Computed values

We ran DFT-PBE on Ta2NbCrV2C4 (space group Pm) and found that its mean distance from the Cr site to its 3 nearest neighbours is 1.976 Å.

As measured, unstrained NiFe3N (Pm-3m) has a saturation moment per atom of 1.43 μB (powder). When antiperovskite NiFe₃N (under uniaxial strain of -1.5% in the [110] direction) is calculated with DFT (LDA), the net magnetic moment is 1.20 μB per atom.